HSE06@PBE gives the neutral O vacancy (site 2 of 6) in ordered In0.5Ga1.5O3 [Cm, No. 8] (30 atoms/cell) a calculated widest band gap in the vicinity of the Fermi level of 3.163 eV and a calculated E_LUMO − E_HOMO of 3.163 eV. Experimentally, In0.5Ga1.5O3 (alloy, monoclinic beta-Ga2O3 type (dominant), C2/m) has a band gap of 4.55 eV (film).

SevenNet-l3i5 (machine-learned potential) gives ordered MgIn1.5Ga0.5O4 [R-3m, No. 166] a polycrystalline transverse sound velocity of 3.240 km s⁻¹ and a Debye temperature ΘD from the average sound velocity of 463.0 K.

HSE06+D3(BJ)-ATM gives a neutral native Nb interstitial in NbTaO5 [P2_1/m, No. 11] (28 atoms/cell) a calculated widest band gap in the vicinity of the Fermi level of 2.286 eV, a calculated E_LUMO − E_HOMO of 0.175 eV, a cell spin magnetic moment of 1 Bohr magnetons and a largest atomic spin magnetic moment of 0.570 Bohr magnetons.

PBEsol gives Ga at the Ti position in TiO2 [Fd-3m, No. 227] (on 1 of 8 sublattice sites) a cell spin magnetic moment of 1 Bohr magnetons and a largest atomic spin magnetic moment of 0.091 Bohr magnetons.

PBEsol gives a neutral Si vacancy (site 5 of 6) in SnGeSi3 [R3m] (30-atom cell, from the pure elements) a formation energy of 3.09 eV.

PBEsol predicts that cubic Ag2O [Pn-3m, No. 224] has a cell volume per atom of 17.3 Å³ per atom. In the lab, it shows a volume of 17.98 Å³/atom (diffraction).

PBE gives a (11-20)-oriented Si2CGe surface [R3m, No. 160] (d_slab = 3.5 Å) a specific surface energy of 0.42 J m-2.

PBE gives N at the O position (site 3 of 4) in ordered Ge0.25Si0.75O2 [P2/m, No. 10] (on 1 of 32 sublattice sites) a cell spin magnetic moment of 1 Bohr magnetons and a largest atomic spin magnetic moment of 0.545 Bohr magnetons.